Simulation summary

Mg6Ti2NbPb3 in C2/m
functional: PBEsol+DMFT
largest long-lived d-shell local moment in the paramagnetic state: 0.843 μ_B
maximum short-time (τ = 0) d-shell moment: 1.932 μ_B
m*/m<sub>band</sub>: 1.621

Zn2Si in Fm-3m
functional: r2SCAN
lowest ω<sub>opt</sub>(Γ) (< 0 if imaginary): 135.8 cm-1

TiBr<sub>2</sub>Cl in No. 1
functional: r2SCAN+D3(BJ)
total magnetic moment per atom: 0.2 Bohr magnetons per atom

rutile (TiO<sub>2</sub>)
functional: LDA+U
cell volume per atom: 10 Å³ per atom
measured: volume = 10.41 Å³/atom (diffraction)

Y<sub>2</sub>CuAgSn in No. 38
functional: PBEsol
density of states within about 0.2 eV of the Fermi energy: 0.715 states/eV per atom
Hill shear modulus: 32.05 GPa
Hill-averaged Young's modulus: 84.63 GPa
isotropic Poisson ratio (VRH): 0.320
polycrystalline P-wave velocity: 4.116 km/s
polycrystalline transverse sound velocity: 2.116 km/s

HfTiAgCu in P4mm
functional: PBEsol
enthalpy of formation: -0.1 eV/atom

GaAlS<sub>3</sub> in No. 155
functional: PBEsol
elastic stiffness constant C<sub>13</sub>: 56.66 GPa
elastic stiffness constant C<sub>33</sub>: 171.5 GPa
elastic stiffness constant C<sub>44</sub>: 35.88 GPa
isotropic Poisson ratio (VRH): 0.306
polycrystalline P-wave velocity: 6.568 km/s
polycrystalline transverse sound velocity: 3.472 km/s

Na2Ga2SSe3 in C2
functional: r2SCAN
enthalpy of formation: -1.0 eV/atom

CaRuO<sub>4</sub> in No. 88, -0.5% biaxial strain in the (001) plane
functional: r2SCAN+rVV10
total magnetic moment per atom: 0.0 Bohr magnetons per atom

AuCu2PS4 in I-42m
functional: HSE06
cell volume per atom: 19 Å³ per atom

SrIn<sub>2</sub>SnO<sub>6</sub> in No. 146
functional: r2SCAN
remark: doubtful
hole effective mass m<sub>h</sub>* harmonically averaged over directions: 3.523 mₑ

WMoPtAl in No. 216
functional: MACE-MPA-0 (machine-learned potential)
B<sub>0</sub>: 284 GPa

Ru<sub>2</sub>CoAl<sub>3</sub> in No. 65
functional: HSE06
enthalpy of formation: -0.7 eV/atom

LaZrBi in No. 129
functional: HSE06
elastic stiffness constant C<sub>33</sub>: 131.7 GPa
elastic stiffness constant C<sub>44</sub>: 34.69 GPa
isotropic Poisson ratio (VRH): 0.290
polycrystalline P-wave velocity: 3.803 km/s
polycrystalline transverse sound velocity: 2.070 km/s
Debye temperature Θ<sub>D</sub> from the average sound velocity: 223.2 K

HfSn<sub>2</sub>PtS<sub>8</sub> in No. 12, +3% biaxial strain in the (100) plane, other dimensions held
functional: r2SCAN
remark: without LO-TO splitting
highest optical phonon frequency at Γ: 330 cm-1

Y2SiTe in P4/mmm
functional: PET-OMAD-S (machine-learned potential)
remark: without LO-TO splitting
highest optical phonon frequency at Γ: 235 cm-1

BaAuMg2Si in I4mm, on the lattice of BaAuIn2Si
functional: PBEsol
resistivity ρ at 300 K: 18 micro-ohm cm

RbBa<sub>2</sub>O<sub>6</sub>At in No. 148
functional: HSE06
enthalpy of formation: -1.6 eV/atom

BaCaW<sub>2</sub>O<sub>8</sub> in No. 82
functional: AM05
cell volume per atom: 15 Å³ per atom

CuAgGe2N2O2 in Pm
functional: PBEsol+D3(BJ)
calculated E<sub>g</sub>: 0.9 eV

YRu<sub>2</sub>Zn<sub>2</sub>C in No. 123
functional: BLYP
remark: doubtful: it includes the strain energy of another functional's geometry
enthalpy of formation: -0.3 eV/atom

ScNbO<sub>4</sub> in No. 88
functional: PBEsol
calculated E<sub>g</sub>: 3.4 eV
measured: ScNbO4 (P2/c): optical gap = 4.8 eV (from a fit with excitons, not a Tauc plot, at room temperature, by diffuse reflectance, on a powder)

ScPdP in No. 216
functional: r2SCAN
density: 5.671 g/cm3
average nearest-neighbour interatomic distance: 2.588 Å
cell length a: 5.978 Å
average P-site bond length (4 nearest neighbors): 2.588 Å

MgMoO<sub>4</sub> in No. 141
functional: HSE06
calculated E<sub>g</sub>^dir: 5.165 eV
hole effective mass m<sub>h</sub>* harmonically averaged over directions: 3.968 mₑ
measured: MgMoO4 (C2/m): optical gap = 4.97 eV (the energy at which the edge's Urbach tails converge, from 100 to 500 K, by optical absorption, on a single crystal)

TaPtAl in No. 74
functional: PBEsol
calculated E<sub>g</sub>: 0.0 eV

CuF<sub>3</sub> in No. 167, +2.4% biaxial strain in the (10-10) plane
functional: WC
remark: without LO-TO splitting
highest optical phonon frequency at Γ: 533 cm-1

stannite Cu<sub>2</sub>CdGeSe<sub>4</sub>
functional: r2SCAN
remark: without LO-TO splitting
highest optical phonon frequency at Γ: 264 cm-1
measured: Cu2CdGeSe4 (Pmn21): highest zone-centre phonon = 277 cm⁻¹ (powder, 295 K, micro-Raman)

Sn<sub>7</sub>C in No. 6
functional: r2SCAN
mean first-shell distance ⟨R⟩ for the Sn site: 2.717 Å

AuSn<sub>2</sub> in No. 166
functional: MS2
remark: doubtful: it includes the strain energy of another functional's geometry
enthalpy of formation: -0.2 eV/atom
measured: AuSn2 (Pbca): formation enthalpy = -42.5 kJ/mol (by solution calorimetry)

MgZnTl<sub>2</sub>F<sub>6</sub> in No. 225
functional: HSE06
calculated E<sub>g</sub>: 5.1 eV

Al<sub>4</sub>P<sub>2</sub>AsSb in No. 82
functional: PBEsol
cell volume per atom: 23 Å³ per atom

MnCo2Ge in Fm-3m, +0.8% uniaxial strain along [111]
functional: PBEsol
remark: without LO-TO splitting
highest optical phonon frequency at Γ: 278 cm-1